FeAl (P4/mmm, tetragonal)
functional: revTPSS
ΔH_f: -0.29 eV/atom
lab value: FeAl (Pm-3m): formation enthalpy -50 kJ/mol (thermochemical measurement)

NiAs-type ScTe (P6_3/mmc, hexagonal)
functional: r2SCAN
ΔH_f: -1.34 eV/atom

CoV2F9 (P-3m1)
functional: r2SCAN
ΔH_f: -2.95 eV/atom

2H-NbS2 (P6_3/mmc, hexagonal)
functional: r²SCAN+rVV10
ΔH_f: -1.23 eV/atom
lab value: NbS2 (phase not stated): formation enthalpy -1.23 eV/atom (298.15 K)

GaPSe2S2 (P222, orthorhombic)
functional: optB86b-vdW
ΔH_f: -0.28 eV/atom

SO2 (Aea2, orthorhombic)
functional: r²SCAN+D4
ΔH_f: -1.06 eV/atom

Sc3TaH8 (I4/mmm, tetragonal)
functional: r2SCAN
ΔH_f: -0.63 eV/atom

VWO4 (Pbcn)
functional: r2SCAN
ΔH_f: -2.40 eV/atom

Fe2Al3Si (Fd-3m)
functional: BEEF-vdW
ΔH_f: -0.36 eV/atom

Ca3CoRhO6 (R-3c)
functional: HSE06
ΔH_f: -2.16 eV/atom

ordered Hf1.5Zr0.5C (R-3m, rhombohedral)
functional: r2SCAN
ΔH_f: -0.73 eV/atom

Li2ZnSiTe4 (I-42m, tetragonal)
functional: r²SCAN+rVV10
ΔH_f: -0.59 eV/atom

Sr5V3O13 (P6_3/m, hexagonal)
functional: r²SCAN+U
ΔH_f: -2.98 eV/atom

Ti8Sb (I4/mmm, tetragonal)
functional: r2SCAN
ΔH_f: -0.15 eV/atom

rock-salt SrTe (Fm-3m)
functional: r²SCAN+rVV10
ΔH_f: -2.04 eV/atom

ZrNi3Ga2 (P6_3/mmc, hexagonal)
functional: r2SCAN
ΔH_f: -0.54 eV/atom